First-principles data

| crystal | symmetry | method | remark | result | experimental value |
|---|---|---|---|---|---|
| In2Ti6P | P-62m, No. 189 | PET-OMat-S (machine-learned potential) | - | C44 63.45 GPa; Poisson's ratio (Hill) 0.320; longitudinal sound speed in the polycrystalline material 5.407 km/s; polycrystalline shear wave velocity 2.780 km/s; Debye temperature derived from elastic moduli 355.0 K | - |
| PdPt2Co | P4/mmm, No. 123 | PET-OMat-S (machine-learned potential) | - | C44 88.72 GPa; Poisson's ratio (Hill) 0.321; longitudinal sound speed in the polycrystalline material 4.295 km/s; polycrystalline shear wave velocity 2.207 km/s; Debye temperature derived from elastic moduli 302.2 K | - |
| LaMo5 | P4/mmm | PET-OMat-S (machine-learned potential) | - | C44 17.88 GPa; Poisson's ratio (Hill) 0.371; longitudinal sound speed in the polycrystalline material 4.662 km/s; polycrystalline shear wave velocity 2.111 km/s; Debye temperature derived from elastic moduli 269.1 K | - |
| Pb3CdSnS5 | R3m | PET-OMat-S (machine-learned potential) | - | C44 27.84 GPa; Poisson's ratio (Hill) 0.337; longitudinal sound speed in the polycrystalline material 3.528 km/s; polycrystalline shear wave velocity 1.749 km/s; Debye temperature derived from elastic moduli 199.1 K | - |
| 1T-PdTe2 | - | PET-OMAD-S (machine-learned potential) | - | C44 30.45 GPa; Poisson's ratio (Hill) 0.336; longitudinal sound speed in the polycrystalline material 3.660 km/s; polycrystalline shear wave velocity 1.817 km/s; Debye temperature derived from elastic moduli 211.2 K | Debye temperature = 202 K (trigonal CdI2 type, single crystal, calorimetric, thermal relaxation calorimetry) |
| Sn3Ge4S3Se4 | R3m, No. 160 | SevenNet-l3i5 (machine-learned potential) | - | C44 17.05 GPa; Poisson's ratio (Hill) 0.327; longitudinal sound speed in the polycrystalline material 3.189 km/s; polycrystalline shear wave velocity 1.616 km/s; Debye temperature derived from elastic moduli 185.3 K | - |
| Ti6AgTe2 | P-62m | GGA-PBEsol | - | C44 51.82 GPa; Poisson's ratio (Hill) 0.331; longitudinal sound speed in the polycrystalline material 5.323 km/s; polycrystalline shear wave velocity 2.674 km/s; Debye temperature derived from elastic moduli 341.5 K | - |
| TaCrBa2SO5 | I4mm, No. 107 | GGA-PBEsol | not the ground state | C44 58.37 GPa; largest atomic spin magnetic moment 2.473 μB; Poisson's ratio (Hill) 0.252; longitudinal sound speed in the polycrystalline material 5.593 km/s; polycrystalline shear wave velocity 3.222 km/s; Debye temperature derived from elastic moduli 438.3 K | - |